First-principles data

[r²SCAN+rVV10] tetragonal Li2 Si1 Sr1 Te4 (I-42m): bulk modulus K = 30 GPa
[r²SCAN+U] Fe17O18 (P-1): bulk modulus K = 166 GPa
[r²SCAN+U] monoclinic Ca1 Mn2 O4 Sb1 (C2/c): bulk modulus K = 116 GPa
[r²SCAN+rVV10] PdF2 (P21/c): bulk modulus K = 40 GPa
[r2SCAN] tetragonal As1 Ba1 Sb1 Zn2 (P4/nmm): bulk modulus K = 54 GPa
[r2SCAN] rhombohedral Pd3 Se8 (R-3): bulk modulus K = 62 GPa
[r²SCAN+U] orthorhombic Ca1 Co2 F8 Mg1 (Cmmm): bulk modulus K = 99 GPa
[r2SCAN] Ca2PtGaO6 (P21/c): bulk modulus K = 180 GPa
[r2SCAN] tetragonal Ca2 In8 Pt1 (P4/mmm): bulk modulus K = 54 GPa
[r²SCAN+rVV10] triclinic C34H44 (P-1): bulk modulus K = 12 GPa
[r2SCAN] triclinic Al1 Ba2 Cu2 F12 (P-1): bulk modulus K = 66 GPa
[r2SCAN] gamma-P3N5: bulk modulus K = 146 GPa [experiment: bulk modulus 116 GPa (powder, synchrotron XRD in a diamond anvil cell to 32.6 GPa)]
[r2SCAN] orthorhombic Ag2 Al9 Sr3 (Immm): bulk modulus K = 60 GPa
[r²SCAN+rVV10] C6H12CaN4O9S2 (P-1): bulk modulus K = 31 GPa
[r2SCAN] orthorhombic Al1 Cu1 Sr2 (Amm2): bulk modulus K = 30 GPa
[r2SCAN] rhombohedral Ga1 Ni3 Zn3 (R-3m): bulk modulus K = 145 GPa
[r²SCAN+rVV10] monoclinic Sc2 Se4 Sn1 (C2/m): bulk modulus K = 50 GPa
[r2SCAN] rhombohedral Mg4 N8 Ta3 Zr1 (R-3m): bulk modulus K = 223 GPa
[r2SCAN] trigonal Ba6 Pd2 Zn1 (P-31m): bulk modulus K = 16 GPa
[r²SCAN+rVV10] monoclinic Cl1 Cu1 P4 Se3 (P2_1/c): bulk modulus K = 16 GPa
[r²SCAN+U] BaYCr2O8 (C2): bulk modulus K = 54 GPa
[r²SCAN+rVV10] rhombohedral C1 Se3 Ta3 (R-3): bulk modulus K = 64 GPa
[r2SCAN] orthorhombic Ca5 Mg1 Pd6 (Immm): bulk modulus K = 65 GPa
[r2SCAN] tetragonal Al3 Fe1 (P4_2/mnm): bulk modulus K = 121 GPa
[r²SCAN+rVV10] tetragonal La5 O1 Se1 Sn2 (P4/mmm): bulk modulus K = 65 GPa
[r²SCAN+rVV10] orthorhombic Br4 Cs1 Tl1 (P2_12_12_1): bulk modulus K = 12 GPa
[r2SCAN] TiNi5Al2 (I4/mmm): bulk modulus K = 192 GPa
[r2SCAN] rhombohedral Ag2 Cu9 La1 (R-3m): bulk modulus K = 119 GPa
[r2SCAN] Cu2MgSiSe4 (I-42m): bulk modulus K = 66 GPa
[r2SCAN] γ-MgH2 (Pbcn): bulk modulus K = 51 GPa [experiment: bulk modulus 44 GPa (295 K)]
[r2SCAN] tetragonal Ni3 Pd1 Ti8 (P4/mmm): bulk modulus K = 152 GPa
[r2SCAN] tetragonal Ba1 Cu2 Sb2 (P4/nmm): bulk modulus K = 63 GPa